Simulation summary

Formula; Space group; System; measured; Method; Remark; Result
SrCa6Pd3O12(1-10); P1; -; -; DFT-r2SCAN; may be polar; surface energy 1.12 J/m2
phenacite (beryllium orthosilicate); -; -; band gap = 8.5 eV (single crystal, 300 K, estimate from VUV reflection and luminescence excitation spectra); DFT-HSE06; -; theoretical least direct gap 7.94 eV
LiAgSn2Si3As6; I222; -; -; r²SCAN+rVV10; -; formation energy -0.16 eV/atom
Ti4GeV2O15; C2/c; -; -; r²SCAN+U; -; theoretical band gap 1.83 eV
Rb2I4O11; P1; -; -; DFT-HSE06; -; theoretical band gap 4.39 eV
Hf12Ti8Be2Ga5Sb9(0001); P-62m; -; -; DFT-PBEsol; -; surface energy 1.71 J/m2
BP7O10N6; P1; -; -; DFT-r2SCAN; -; "density 2.71 g/cm³; energy above competing phases 14 meV/atom; cohesive energy 5.19 eV/atom"
MgIn3SnP5; P1; -; -; r²SCAN+rVV10; -; "density 4.23 g/cm³; energy above competing phases 5 meV/atom; cohesive energy 3.46 eV/atom"
Ta4CN3(100); Pm-3m; -; -; DFT-r2SCAN; -; surface energy 1.25 J/m2
GeW2S6; P-3m1; -; -; r²SCAN+rVV10; -; "density 6.27 g/cm³; energy above competing phases 73 meV/atom; cohesive energy 5.04 eV/atom"
CsCuVO4; Pna2_1; -; -; r²SCAN+U; -; "largest atomic moment 0.71 μB; magnetisation 0.00 T; lead of parallel spins over the best other order -1 meV per magnetic atom"
MnBe4; R-3m; -; -; DFT-r2SCAN; -; net magnetic moment 0.00 μB/atom
TiSn7O16; Cmmm; temperature: 300; -; Boltzmann equation in PET-MAD, on a structure that the potential relaxed and DFT didn't; -; "share of the heat-carrying phonons' scattering that is by four-phonon collisions at 300 K by the Boltzmann equation in a learned potential 3.8 %; free path beyond which half of the heat is carried at 300 K by the Boltzmann equation in a learned potential 67.7 nm; lattice thermal conductivity along a at 300 K by the Boltzmann equation in a learned potential 23.59 W/(m K); lattice thermal conductivity along b at 300 K by the Boltzmann equation in a learned potential 21.07 W/(m K); lattice thermal conductivity along c at 300 K by the Boltzmann equation in a learned potential 28.07 W/(m K)"
Mn3FeSi4; R3; -; -; DFT-r2SCAN; -; volume 11.6 Å³/atom
Cs8KYZr3As8; C2; -; -; DFT-r2SCAN; -; theoretical Kane energy of the transition across the least direct gap 0.00 eV
Cs2Si2Te2S3; P2_13; temperature: 300; -; Boltzmann equation in r²SCAN+rVV10; -; mean width of the phonons, as a share of their frequency, in r2SCAN with dispersion forces at 300 K 8.1 %
AcPb3; Cmcm; (010) surface; -; DFT-r2SCAN; -; work function 4.06 eV
KAu3SnSi2Te6(10-11); R3; -; -; r²SCAN+rVV10; may be polar; surface energy 0.29 J/m2
La3GaO6; Cmc2_1; -; -; DFT-r2SCAN; -; "shear modulus 47 GPa; Young's modulus 125 GPa"
KCuO2; Pmmm; temperature: 300; -; DFT-HSE06; -; "lattice thermal conductivity in its best direction at 300 K by the Boltzmann equation in HSE06 27.64 W/(m K); mean lattice thermal conductivity with one isotope of each element at 300 K by the Boltzmann equation in HSE06 11.05 W/(m K); share of the heat-carrying phonons' scattering that is by four-phonon collisions at 300 K by the Boltzmann equation in HSE06 20.1 %; free path beyond which half of the heat is carried at 300 K by the Boltzmann equation in HSE06 9.7 nm; lattice thermal conductivity along a at 300 K by the Boltzmann equation in HSE06 27.64 W/(m K); lattice thermal conductivity along b at 300 K by the Boltzmann equation in HSE06 2.44 W/(m K)"
TaPdPt2(213); I4/mmm; -; -; DFT-r2SCAN; -; surface energy 2.42 J/m2
HgIn2SnP4; I-42m; -; -; DFT-HSE06; -; theoretical band gap 0.86 eV
beta-trilithium nitride; P6_3/mmc; -; -; DFT-r2SCAN; -; net magnetic moment 0.00 μB/atom
rutile-type manganous fluoride; -; -; band gap = 9.0 eV (rutile); DFT-HSE06; -; theoretical least direct gap 4.87 eV
CoNi3Be4; Im-3m; -; -; DFT-r2SCAN; -; volume 8.6 Å³/atom
KFePtO4; P2/m; -; -; r²SCAN+U; -; "largest atomic moment 4.03 μB; magnetisation 0.00 T; lead of parallel spins over the best other order -2 meV per magnetic atom"
Bi3Ir8Sb5Se6S2; P1; -; -; DFT-r2SCAN; -; volume 20.6 Å³/atom
In6SnS8; Fm-3m; -; -; r²SCAN+rVV10; -; "least plasma energy over polarisations 5.05 eV; ratio of the second-greatest to the greatest of the three principal plasma energies 1; share of sunlight that a flat surface absorbs 42 %; transmittance of daylight through a film 10 nm thick 91 %; plasmonic quality −ε1/ε2 at 633 nm 0.76; reflectance at 633 nm 39 %"
silver metaniobate (AgNbO3); R3c; -; -; DFT-r2SCAN; without LO-TO splitting; highest zone-center phonon frequency 889 cm-1
Ca3Fe7Si6O24; C2; -; -; r²SCAN+U; -; "largest atomic moment 4.05 μB; magnetisation 0.14 T; lead of parallel spins over the best other order -4 meV per magnetic atom"
CaY6Bi2MgSe6; Fm-3m; -; -; r²SCAN+rVV10; -; volume 25.8 Å³/atom
Bi12O17(CO3); R3; -; -; DFT-HSE06; -; "theoretical least direct gap 3.81 eV; density 8.70 g/cm³; energy above competing phases 11 meV/atom"